Compound, Symmetry, System, Method, Remark, Result, observed
VSe2, P-3m1, -, TPSS, -, electronic density of states near the Fermi level (within about 0.2 eV) 0.518 states/eV per atom; average band velocity magnitude at E_F 3.579 10⁵ m/s; spin polarization P close to the Fermi level -1.76 %; highest spin moment of any atom 0.688 Bohr magnetons, -
PbHfBa2O6, #123, "+3% biaxial strain in the (001) plane, other dimensions held", PET-MAD-S 1.6+D3(BJ) (machine-learned potential), without LO-TO splitting, highest-frequency Γ mode without LO–TO splitting 706 cm^-1, -
ilmenite-type NbLiO3, -, -, WC, -, cell volume per atom 11.1 Å³ per atom, volume = 11.26 Å³/atom (diffraction)
SnTiPb2O6, #25, "+1.5% biaxial strain in the (001) plane, other dimensions held", SevenNet-l3i5 (machine-learned potential), -, strain energy 5.559 meV/atom; average of the two in-plane principal stresses (tension taken as positive) 4.135 GPa, -
Bi2Mo3Zr3, #155, -3% biaxial strain in the (0001) plane, WC, -, computed bandgap 0.00 eV, -
SbSI, #62, -1% biaxial strain in the (001) plane, PBE+D3(BJ), -, longest center-to-vertex distance in the Sb coordination polyhedron 2.677 angstrom; out-of-plane strain normal to (001) 0.894 %, -
Zr2Hf2C3N, #160, -, PBEsol, -, heat of formation -1.26 eV/atom, -
SbGaPAs, P3m1, -, PBEsol, -, cell volume per atom 26.7 Å³ per atom, -
Al2NP, #156, "+2% biaxial strain in the (0001) plane, other dimensions held", PBEsol+D3(BJ), without LO-TO splitting, highest-frequency Γ mode without LO–TO splitting 632 cm^-1, -
TiCrCN, #8, +3.6% shear strain between [001] and [010], PBEsol, -, average distance from each atom to its closest neighbor 2.040 angstrom; minimum first-shell distance around Ti 2.068 angstrom; longest center-to-vertex distance in the Ti coordination polyhedron 2.128 angstrom, -
ordered Sn0.25Si0.75, #160, -0.75% biaxial strain in the (0001) plane, PBEsol, -, out-of-plane strain normal to (0001) 0.359 %, -
Ru3PdGe2Si2, #6, -, PBE, -, electronic density of states near the Fermi level (within about 0.2 eV) 0.442 states/eV per atom, -
Gd2O3, #164, on the lattice of La2O3, PBEsol, -, min. optical phonon freq. at Γ (imag. as negative) 50.26 cm^-1, -
Ag2Sn3, P-3m1, -2% uniaxial strain along [11-20], PBE, -, a-axis length 4.685 angstrom; lattice parameter c 6.736 angstrom; mass density 7.539 g/cm³; average distance from each atom to its closest neighbor 2.907 angstrom; minimum first-shell distance around Sn 2.890 angstrom; longest center-to-vertex distance in the Sn coordination polyhedron 3.682 angstrom, -
GeBi2Te4, -, atomically thin sheet, PET-MAD-S 1.6 (machine-learned potential), -, in-plane ⟨Y_2D⟩ 68.17 N/m, -
AuTe2I, #51, -3% biaxial strain in the (010) plane, PBEsol, doubtful, electronic density of states near the Fermi level (within about 0.2 eV) 0.131 states/eV per atom, -